{"compound": "O₇Ta₂Ti", "space_group": "No. 52", "system": "nonmagnetic calculation", "method": "r2SCAN+rVV10", "computed least direct gap [eV]": 3.12}
{"compound": "HgLi₄S₃", "space_group": "No. 115", "method": "HSEsol", "computed least direct gap [eV]": 2.20, "density [g/cm³]": 3.84, "energy above competing phases [meV/atom]": 22}
{"compound": "Ag₃HfO₅Rh", "space_group": "No. 2", "method": "r²SCAN", "computed least direct gap [eV]": 1.13}
{"compound": "K₂MgO₄Si", "space_group": "No. 20", "method": "HSE06", "computed least direct gap [eV]": 5.57}
{"compound": "O₅PmScSi", "space_group": "No. 14", "method": "r2SCAN+rVV10", "remark": "4f levels left out", "computed least direct gap [eV]": 5.09}
{"compound": "LaLiO₆Re₂", "space_group": "No. 146", "method": "HSE06", "computed least direct gap [eV]": 2.64, "density [g/cm³]": 8.68, "energy above competing phases [meV/atom]": 115}
{"compound": "CoLa₂S₅Ti", "space_group": "No. 36", "method": "r2SCAN+rVV10", "computed least direct gap [eV]": 0.56}
{"compound": "Fe4Mo3O14", "space_group": "I-42m", "method": "r2SCAN+U", "computed least direct gap [eV]": 0.17}
{"compound": "GeSSi", "space_group": "No. 2", "method": "r2SCAN+rVV10", "computed least direct gap [eV]": 0.59}
{"compound": "B₄ClIO₈Pr₂", "space_group": "No. 1", "method": "HSE06", "remark": "4f levels left out", "computed least direct gap [eV]": 4.01}
{"compound": "MoN2", "space_group": "P-6m2", "method": "HSE06", "computed least direct gap [eV]": 1.76}
{"compound": "GeMgP₄Sr₃", "space_group": "No. 19", "method": "r²SCAN", "computed least direct gap [eV]": 1.53}
{"compound": "BaLiP", "space_group": "No. 194", "method": "HSEsol", "computed least direct gap [eV]": 1.58, "computed band gap with spin-orbit coupling [eV]": 1.53, "density [g/cm³]": 3.91, "energy above competing phases [meV/atom]": -41}
{"compound": "low clinoenstatite magnesium metasilicate", "method": "HSE06", "computed least direct gap [eV]": 6.76, "observed": "MgSiO3 (enstatite, Pbca): band gap = 8.8 eV (300 K, normal-incidence specular reflectance)"}
{"compound": "AlGeSe", "space_group": "R-3m", "method": "HSE06", "computed least direct gap [eV]": 1.45, "computed band gap with spin-orbit coupling [eV]": 1.27}
{"compound": "InPTeZn", "space_group": "No. 31", "method": "HSE06", "computed least direct gap [eV]": 1.67}
{"compound": "Be37Si5P26", "space_group": "C222", "method": "SCAN", "computed least direct gap [eV]": 0.95}
{"compound": "As₂O₃ (arsenic trioxide)", "space_group": "No. 34", "method": "HSE06+D3", "computed least direct gap [eV]": 5.12, "density [g/cm³]": 4.15, "observed": "As2O3 (amorphous): density = 3.7 g/cm³ (vitreous); As2O3 (monoclinic, P21/c): band gap = 4.0 eV"}
{"compound": "Mg₂As₂O₇ (magnesium pyroarsenate)", "space_group": "No. 227", "method": "HSE06", "computed least direct gap [eV]": 2.56}
{"compound": "CFeO₄Tl", "space_group": "No. 62", "method": "r2SCAN+U", "computed least direct gap [eV]": 1.87}
{"compound": "low-temperature Ge₃Ru₂", "method": "HSE06", "computed least direct gap [eV]": 0.86, "computed band gap with spin-orbit coupling [eV]": 0.86, "density [g/cm³]": 9.34, "energy above competing phases [meV/atom]": -89, "observed": "band gap = 0.52 eV (orthorhombic, resistivity vs temperature), density = 9.23 g/cm³ (orthorhombic)"}
{"compound": "trirutile magnesium antimonate", "method": "HSE06", "computed least direct gap [eV]": 3.20, "observed": "band gap = 4.05 eV (powder, UV-vis diffuse reflectance)"}
{"compound": "VSbF8", "space_group": "Imm2", "method": "r2SCAN+rVV10", "computed least direct gap [eV]": 0.84}
{"compound": "Ba₃O₉Sm₄", "space_group": "No. 12", "method": "r2SCANh", "remark": "4f levels left out", "computed least direct gap [eV]": 3.91, "computed band gap with spin-orbit coupling [eV]": 3.77}
{"compound": "NiO₄Te", "space_group": "No. 18", "method": "r2SCAN+U", "computed least direct gap [eV]": 0.75}
{"compound": "Cs₂I₆SnSr", "space_group": "No. 14", "method": "r²SCAN", "computed least direct gap [eV]": 3.10}
{"compound": "IrNa₂O₆Sn", "space_group": "No. 14", "method": "HSE06", "computed least direct gap [eV]": 1.58}
{"compound": "Al₃Cu₃Ni₂S₈", "space_group": "No. 1", "method": "r²SCAN", "computed least direct gap [eV]": 0.61}
{"compound": "cristobalite-type boron arsenate", "space_group": "No. 82", "method": "HSE06", "computed least direct gap [eV]": 7.28}
{"compound": "Ca₅Si₆O₁₇·6H₂O", "space_group": "No. 8", "method": "HSE06", "computed least direct gap [eV]": 6.42}
{"compound": "O₅RhSc₂", "space_group": "No. 63", "method": "r²SCAN", "computed least direct gap [eV]": 0.11}
{"compound": "GaO₆SbTi", "space_group": "No. 14", "method": "r2SCAN+rVV10", "computed least direct gap [eV]": 3.28}